Crystal  Space group  System  Method  Remark  Result  experimental value
Li₂AgSiO₄  C2/c, no. 15  -  HSE  -  calculated bandgap energy 1.99 eV  -
Tm₃ScS₆  Ia3̄, no. 206  -  r²SCAN  4f moments left out  total magnetic moment per atom 0.00 μB/atom  -
Fe2Ni  Pnma  (013) surface  r²SCAN  -  work function Φ 4.91 eV  -
Cu₂Pd₃Se₄  P2₁/c, no. 14  -  r²SCAN  -  formation enthalpy -0.29 eV per atom  -
Nb₂SiC  P6₃/mmc, no. 194  -  r²SCAN  -  average volume per atom 13.9 Å^3/atom  -
Co₈Si  I4/mmm, no. 139  -  r²SCAN  -  largest local moment 1.86 μB; magnetization 1.66 T; magnitude of the spin polarisation P at the Fermi energy 53 %; energy advantage of parallel spin alignment over the best alternative arrangement 131 meV per magnetic atom  -
MnMoO₄  P4̄2₁m, no. 113  -  r²SCAN+U  -  energy of the lowest non-altermagnetic order relative to the lowest altermagnetic order -98.5 meV per magnetic atom  -
ZrRuF₈  P4/mmm, no. 123  -  r²SCAN+rVV10  -  calculated bandgap energy 1.44 eV  -
Mg₂MnRuN₄  P1̄, no. 2  -  r²SCAN  -  calculated density 5.76 g cm⁻³; formation energy ΔE_cp relative to the most competing phases 52 meV/atom; E_coh 4.58 eV per atom; D(E_F) 0.11 per eV per atom  -
Ta₂As₃  C2/m, no. 12  -  r²SCAN  -  shear modulus G 100 GPa; Young's modulus of elasticity 245 GPa  -
Ge₂SiP₄  P2/m, no. 10  -  r²SCAN+rVV10  -  total magnetic moment per atom 0.00 μB/atom  -
KClO₃  P4̄m2, no. 115  -  DD-RSH-CAM  -  calculated bandgap energy 8.82 eV  KClO3 (P21/m): band gap = 8.0 eV (reflection and photoemission yield spectra)
CeTiO₄  C2/c, no. 15  -  r²SCAN  -  calculated smallest direct band-gap energy E_g,dir 2.00 eV  -
CrF3  R-3c  -  PBE0  -  average volume per atom 12.4 Å^3/atom  -
Fe4PS3  P4mm  -  r²SCAN  -  total magnetic moment per atom 0.00 μB/atom  -
β-Ca₂SiO₄  -  -  r²SCAN  -  average volume per atom 12.2 Å^3/atom  volume = 12.38 Å³/atom (diffraction)
2H-NbSe₂  -  -  constrained RPA (on r²SCAN's bands without spin)  -  on-site exchange interaction J of the frontier d bands in the constrained random-phase approximation 0.19 eV; ratio of the intersite electron-transfer energy cost to the hopping-induced orbital broadening 0.24; U_cRPA/W for the frontier d states 0.23; on-site Coulomb repulsion U in the frontier d bands from constrained RPA 1.3 eV  -
CuCdO₂  C2/m, no. 12  -  r²SCAN+U  -  calculated smallest direct band-gap energy E_g,dir 1.10 eV  -
W₂O₅  Pmma, no. 51  -  r²SCAN+U  -  average volume per atom 13.4 Å^3/atom  -
MnRuO₄  P2₁/c, no. 14  -  r²SCAN+U  -  total magnetic moment per atom 0.00 μB/atom  -
BaMgFe₄O₈  P3̄1m, no. 162  start: r²SCAN  DFT (r²SCAN)  -  r2SCAN mean-field band gap underlying one-shot GW 2.84 eV  -
CdFe₄V₂O₁₂  P6₃/mmc, no. 194  -  r²SCAN+U  -  total magnetic moment per atom 0.00 μB/atom  -
CuZnSn  F4̄3m, no. 216  -  r²SCAN  -  average volume per atom 18.0 Å^3/atom  -
Ni2In-type MnNiGa (112̄4)  -  -  r²SCAN  -  surface formation energy 1.64 J/m²  -